[DFT-LDA] trigonal Pb3S2Se (P-3m1) (remark: doubtful: it includes the strain energy of another functional's geometry): heat of formation = -0.56 eV atom⁻¹
[SevenNet-l3i5 (machine-learned potential)] GeBi2S2Te2 (R3m), sheet, 1 layer (remark: doubtful: it includes the strain energy of another functional's geometry): heat of formation = -0.23 eV atom⁻¹
[PET-OMAD-S (machine-learned potential)] monoclinic Ga2AlSb2As (Cm): heat of formation = -0.18 eV atom⁻¹
[WC] rhombohedral CdCrSe2 (R3m) (remark: doubtful: it includes the strain energy of another functional's geometry): heat of formation = -0.30 eV atom⁻¹
[PET-OMAD-S (machine-learned potential)] Sc2SeTe2 (R-3m) (remark: doubtful: it includes the strain energy of another functional's geometry): heat of formation = -1.36 eV atom⁻¹
[r2SCAN meta-GGA] tetragonal Ba4HfSnPb2O12 (I4/mmm) (remark: doubtful: it includes the strain energy of another functional's geometry): heat of formation = -2.52 eV atom⁻¹
[DFT (PBEsol)] orthorhombic ordered In0.75Ga0.25Te0.875S0.125 (Amm2): heat of formation = -0.30 eV atom⁻¹
[PET-OMat-S (machine-learned potential)] monoclinic ordered GeS0.25Se0.25Te0.5 (Pm) (remark: doubtful: it includes the strain energy of another functional's geometry): heat of formation = -0.13 eV atom⁻¹
[WC] tetragonal LiAlO2 (P4_12_12) (remark: doubtful: it includes the strain energy of another functional's geometry): heat of formation = -2.73 eV atom⁻¹; vs measured: formation enthalpy -1190 kJ/mol (298 K, Kubaschewski's thermochemical tables)
[r2SCAN+SOC] monoclinic ordered NbBr2.5Cl1.5 (Cm) (remark: doubtful: it includes the strain energy of another functional's geometry): heat of formation = -1.33 eV atom⁻¹
[MACE-MPA-0 (machine-learned potential)] orthorhombic ScHfCo2In (Cmmm): heat of formation = -0.34 eV atom⁻¹
[PBE+D3] cubic K3Bi (Fm-3m): heat of formation = -0.38 eV atom⁻¹; vs measured: K3Bi (P63/mmc): formation enthalpy -226.4 kJ/mol
[MACE-MPA-0 (machine-learned potential)] tetragonal ordered Hf0.25Zr0.75O2 (I-42m): heat of formation = -3.54 eV atom⁻¹
[DFT (PBE)] cubic double perovskite Cs2AgInBr6: heat of formation = -1.29 eV atom⁻¹
[PBE+D3(BJ)] trigonal Ta3Br8 (P-3m1), sheet, thickness 1 layer: heat of formation = -0.97 eV atom⁻¹
[DFT-LDA] WS2 (P63/mmc) (remark: doubtful: it includes the strain energy of another functional's geometry): heat of formation = -1.04 eV atom⁻¹; vs measured: formation enthalpy -259.4 kJ/mol (thermochemical tables)
[DFT (PBEsol)] monoclinic Si3C2 (Cm) (remark: doubtful: it includes the strain energy of another functional's geometry): heat of formation = 0.40 eV atom⁻¹
[DFT (PBE)] tetragonal Sr4Ti2NbSnO12 (I4/mmm): heat of formation = -2.83 eV atom⁻¹
[r2SCAN+SOC] monoclinic Sc5Ta5Ge6 (Pm) (remark: doubtful: it includes the strain energy of another functional's geometry): heat of formation = -0.59 eV atom⁻¹
[DFT (PBE)] L12 LaSn3: heat of formation = -0.58 eV atom⁻¹; vs measured: formation enthalpy -253 kJ/mol (AuCu3 type, 298 K, calorimetry)
[MACE-MPA-0 (machine-learned potential)] HfSnO4 (P2/c): heat of formation = -2.72 eV atom⁻¹
[r2SCAN meta-GGA] orthorhombic ordered HgS0.125Se0.125Te0.75 (Pmm2): heat of formation = -0.19 eV atom⁻¹
[SevenNet-l3i5 (machine-learned potential)] cubic Mg4AgAu3 (Im-3m): heat of formation = -0.52 eV atom⁻¹
[DFT-LDA] 1T-VTe2, sheet, thickness 1 layer (remark: doubtful: it includes the strain energy of another functional's geometry): heat of formation = -0.24 eV atom⁻¹